Calculated properties

DFT (r2SCAN) predicts that PtXeF₈ (space group P-1, No. 2) has a magnetization M of 0.0 μB/atom.
hybrid DFT (HSE06) gives bismuth copper oxysulfide (BiCuOS) (space group P4/nmm, No. 129) a theoretical smallest direct gap of 1.58 eV, a mass density of 8.31 g/cc and an energy relative to the most stable decomposition products of -38 meV per atom. Measurements on it find a band gap of 1.1 eV (tetragonal ZrCuSiAs type, powder, 300 K, UV-Vis diffuse reflectance).
DFT (r2SCAN) gives GaCdAu (space group P-62m, No. 189) a theoretical band gap E_g of 0.0 eV.
DFT (r2SCAN) predicts that ZnFe₈C (space group C2/m, No. 12) has a mass density of 7.68 g/cc, an energy relative to the most stable decomposition products of 85 meV per atom, an atomisation energy per atom of 4.56 eV atom⁻¹ and a Fermi-level density of states of 0.48 per eV per atom.
r²SCAN+U+rVV10 gives MnBrCl (space group P2₁2₁2, No. 18) a volume of 24 Å³/atom.
r²SCAN+rVV10 gives GeSiH2Cl6 (space group Pmn21) a mass density of 2.20 g/cc, an energy relative to the most stable decomposition products of 36 meV per atom and an atomisation energy per atom of 3.15 eV atom⁻¹.
hybrid DFT (HSE06) predicts that LiAlO2 (space group P63mc) has a theoretical smallest direct gap of 8.41 eV.
r²SCAN+U predicts that NiAgCsF₆ (space group Imma, No. 74) has a theoretical band gap E_g of 0.0 eV.
DFT-PBE predicts that α-cristobalite silicon dioxide (space group P4₁2₁2, No. 92) has a theoretical smallest direct gap of 5.51 eV. Experiment gives SiO2 (P42/mnm) an optical gap of 8.75 eV (single crystal, 290 K, optical absorption threshold).
r²SCAN+rVV10 gives Zn₂CoSe₃·8H₂O (space group P2₁, No. 4) a mass density of 2.93 g/cc, an energy relative to the most stable decomposition products of 27 meV per atom and an atomisation energy per atom of 3.51 eV atom⁻¹.
DFT (r2SCAN) gives Mn₄BaGeAs₂ (space group P4/mmm, No. 123) a magnetization M of 0.0 μB/atom.
DFT-PBE predicts that Ga2GeTe (space group I-42d) has a formation energy of -0.2 eV atom⁻¹.